Computed values

According to PBE, VNbCSi in R3m has a V/N of 13.0 Å³/atom.
At the PBEsol level, Zn2STe in P3m1 (remark: doubtful: the gap is so narrow that the bands may be inverted) shows an effective mass of electrons of 0.10 m_0.
According to rigid-ion Morse (force field), monoclinic Ti2CaBaO6 in Pm, No. 6 (remark: doubtful) has a minimum optical phonon frequency ω$_{min}$ at the Γ point (imaginary modes negative) of 88.04 cm^-1.
At the MACE-MPA-0 (machine-learned potential) level, AgPSe$_2$ in C2/m (remark: doubtful: it relaxed to a cell whose proportions differ from the given one's by over 8%) shows a minimum optical phonon frequency ω$_{min}$ at the Γ point (imaginary modes negative) of 31.06 cm^-1.
According to PBEsol, FeF2 in P42/mnm (remark: not the ground state) has a DOS within ~0.2 eV of E$_F$ of 0.488 states/eV per atom, a spin polarization P close to the Fermi level of -100 % and a largest local magnetic moment (spin contribution) of 3.585 μB. When FeF2 (P42/mnm) is measured, the ordered moment is 3.93 μB (rutile, single crystal, for Fe, high-energy nonresonant magnetic x-ray diffraction).
According to PBE, NiMoP2 in P63/mmc (+2.4% uniaxial strain along [0001], other dimensions held) (remark: without LO-TO splitting) has a maximum zone-center phonon frequency (no LO-TO splitting) of 369 cm^-1.
At the LDA level, In$_2$SSe in R3m (remark: doubtful: the gap is so narrow that the bands may be inverted) shows an effective mass of electrons of 0.06 m_0.
According to GFN1-xTB (tight binding), NiSi2 in Fm-3m (+2.25% shear strain between [001] and [110]) (remark: without LO-TO splitting) has a maximum zone-center phonon frequency (no LO-TO splitting) of 197 cm^-1.
At the PBEsol level, O$_6$PbSn$_2$Sr in P4/mmm shows a V/N of 13.5 Å³/atom.
At the PBE level, Mn2CoNi in P4/mmm shows a product of resistivity and electron mean free path, averaged over directions of 10.54 10⁻¹⁶ Ω m², an ab-plane ρ × λ of 9.781 10⁻¹⁶ Ω m² and a ρ$_0$ × λ (∥ c) of 12.48 10⁻¹⁶ Ω m².
According to PET-OMat-S+D3(BJ) (machine-learned potential), Hf$_2$SSe$_3$ in P3m1 has a heat of formation of -1.43 eV/atom.
At the optB86b-vdW level, BrClF$_2$Pb$_2$ in P4mm (uniaxial [100] strain of +3%, laterally clamped) shows an effective mass of electrons of 0.46 m_0.